Calculated properties

When chalcopyrite copper gallium sulfide in No. 122 (initial space group Cc) is calculated with PET-OMat-S (machine-learned potential), the cell volume per atom is 19.1 Å³/atom. As measured, it has a volume of 18.72 Å³/atom (diffraction).

When AgCo5Ni4 in No. 156 is calculated with PBEsol, the net magnetic moment μ is 1.09 μB/atom.

When ordered Ge0.25Si0.75 in No. 12 is calculated with LDA, the cell volume per atom is 20.1 Å³/atom.

When CGeSnV in No. 115 (cell parameters taken from GeSiCSn) is calculated with PBEsol, the density of electronic states g(E) within roughly 0.2 eV on either side of the Fermi level is 0.676 states/eV per atom, the spin polarization near the Fermi level is -11.35 % and the largest on-site spin moment is 0.250 μ_B.

When AgNaS in No. 62 (at a pressure of 8 GPa) is calculated with PBE, the density ρ is 5.206 g/cm³, the mean NN distance is 2.596 Å, the shortest center-to-vertex distance in the Na coordination polyhedron is 2.752 Å, the maximum distance from Na to its first-shell neighbors is 3.093 Å and the (V − V_0)/V_0 is -28.73 %.

When S6Sn2Zr in No. 12 (-1.5% (001) biaxial strain) is calculated with PBEsol, the calculated band gap E_g is 0.63 eV.

When CdK4P2 in No. 166 (uniaxial strain ε = -1.6% along [11-20]) is calculated with MS2 (remark: doubtful), the hole effective mass (harmonic mean over directions) is 2.433 m0.

We ran RPBE on CdMgSSe in No. 156 and found that its heat of formation is -0.98 eV per atom.

When La2O6PbTi in No. 148 is calculated with MACE-MPA-0+D3(BJ) (machine-learned potential), the cell volume per atom is 14.9 Å³/atom.

We ran PBE on GeIrPt3Si3 in No. 6 and found that its heat of formation is -0.64 eV per atom.

We ran PET-MAD-S 1.6 (machine-learned potential) on TaNbCN in P3m1 (-3.6% biaxial strain in the (10-10) plane) and found that its ΔE vs. the undeformed cell is 27.72 meV per atom and its mean in-plane stress σ_∥ (positive = tensile) is -8.179 GPa.

When Sc3InN4 in C2/m (-3% biaxial strain in the (001) plane) is calculated with GLLB-SC, the calculated band gap E_g is 2.46 eV.

When MoSTaTe3 in No. 156 is calculated with r2SCAN+rVV10, the density of electronic states g(E) within roughly 0.2 eV on either side of the Fermi level is 0.569 states/eV per atom.

We ran PBE on ordered Zr0.5Ti0.5O2 in No. 31 (uniaxial strain ε = +3% along [100]) and found that its cell parameter a is 4.047 Å, its b lattice parameter is 6.326 Å, its cell parameter along the c axis is 9.117 Å, its density ρ is 2.889 g/cm³, its mean NN distance is 1.901 Å and its shortest center-to-vertex distance in the Zr coordination polyhedron is 1.980 Å. In experiments on unstrained Zr0.5Ti0.5O2 (orthorhombic, Pbcn), the density is 5.06 g/cm³.

When Cs2PbMgBr6 in P4/mmm is calculated with PBE, the calculated band gap E_g is 2.07 eV.

We ran PET-OMat-S (machine-learned potential) on CoMgCr4O8 in F-43m (remark: not the ground state; without LO-TO splitting) and found that its highest phonon wavenumber at q = 0 (without LO–TO splitting) is 649 cm-1.

We ran PBE on Zr2CN in P4/mmm (+1.5% uniaxial strain along [001]) (remark: without LO-TO splitting) and found that its highest phonon wavenumber at q = 0 (without LO–TO splitting) is 507 cm-1.

When AgTe3 in No. 229 is calculated with r²SCAN (remark: doubtful), the density of electronic states g(E) within roughly 0.2 eV on either side of the Fermi level is 0.392 states/eV per atom and the ⟨v_F⟩ is 8.483 10⁵ m/s.

When AlB2-type zirconium diboride (-2.4% (0001) biaxial strain) is calculated with PBE, the out-of-plane strain normal to (0001) is 1.408 %.

When HgSr in No. 221 is calculated with PBE+SOC, the density of electronic states g(E) within roughly 0.2 eV on either side of the Fermi level is 0.658 states/eV per atom and the ⟨v_F⟩ is 5.311 10⁵ m/s.

We ran SevenNet-l3i5 (machine-learned potential) on SrCoOSe in Cmcm and found that its bulk modulus K is 44 GPa.

When Ge2Si3 in Cm (at 2 GPa) is calculated with PBE, the CBM effective mass is 0.24 m0.

When SnGeO4 in Cmmm (+2.25% shear strain between [010] and [001]) is calculated with WC, the calculated band gap E_g is 0.55 eV.

We ran PBE+U on HfLa2O6Pb in No. 148 and found that its lowest Γ-point phonon frequency excluding acoustic modes (imaginary reported as negative) is 72.49 cm-1.